Computed values

PET-OMat-S (machine-learned potential) gives CoNiCu4 (space group P2/m) a volume of 11 Å³/atom.

DFT (PBEsol) predicts that NbCo2Cu (space group #123) has a bulk modulus of 234 GPa.

As measured, GeO2 (P42/mnm) has a density of 6.239 g/cm³ (tetragonal, 298 K) and a = 4.396 Å (298 K, X-ray powder diffraction). HSE06 hybrid DFT gives rutile GeO2 a density of 6.247 g/cm³, a mean distance to the nearest neighbour of 1.872 Å, a lattice constant a of 4.409 Å, a lattice constant c of 2.862 Å and a shortest distance from Ge to another atom of 1.872 Å.

Measurements on unstrained FeSi2 (Cmce) find a band gap of 0.88 eV (thermal gap extrapolated to 0 K, intrinsic resistivity). DFT (PBEsol) predicts that FeSi2 (space group #225) (+3.6% biaxial strain in the (001) plane, other dimensions held) has a theoretical band gap of 0.0 eV.

PET-MAD-S 1.6 (machine-learned potential) predicts that YPt4Ag (space group #216) has a lowest optical phonon at the zone centre (negative if imaginary) of 48.26 cm⁻¹.

HSE12s predicts that 3R-NbS2 (+3% shear strain between [11-20] and [0001]) has a density of states within about 0.2 eV of the Fermi level of 0.791 states/eV per atom and a mean Fermi velocity of 2.564 10⁵ m/s.

r2SCAN+D3(BJ) gives Pd4Se3S5 (space group #156) (remark: without LO-TO splitting) a highest zone-center phonon of 319 cm-1.

In the lab, CdSe (P63mc) shows a volume of 28.05 Å³/atom (diffraction). PET-OMat-S (machine-learned potential) predicts that CdSe (space group #225) has a volume of 24 Å³/atom.

PET-OMat-S+D3(BJ) (machine-learned potential) predicts that BiMoN3 (space group #26) has a lowest optical phonon at the zone centre (negative if imaginary) of 35.72 cm⁻¹.

r2SCAN meta-GGA predicts that Au2Cd (space group Immm) has a bulk modulus of 120 GPa.

r2SCAN meta-GGA gives AlZrIn6 (space group #123) a density of states within about 0.2 eV of the Fermi level of 0.367 states/eV per atom.

optB88-vdW predicts that ScAlN2 (space group R-3m) (-2.4% uniaxial strain along [11-20]) has an energy relative to the unstrained cell of 7.502 meV/atom and a uniaxial stress, positive in tension of -10.11 GPa.

MACE-MPA-0 (machine-learned potential) gives Ti2VAlC2 (space group #156) a formation energy of -0.7 eV/atom.

HSE06 hybrid DFT predicts that TaNi2As2 (space group #164) has a formation energy of -0.4 eV/atom.

DFT (PBEsol) predicts that SrAgSi (space group #119) has an elastic constant C33 of 100.9 GPa, an elastic constant C44 of 21.95 GPa, a Drude plasma energy (mean over directions) of 2.972 eV, a Drude plasma energy (in the basal plane) of 2.671 eV, a Drude plasma energy (along c) of 3.498 eV and a resistivity times mean free path, ρλ (mean over directions) of 22.71 10⁻¹⁶ Ω m².

r2SCAN meta-GGA gives BaHgF4 (space group #123) a formation energy of -2.9 eV/atom.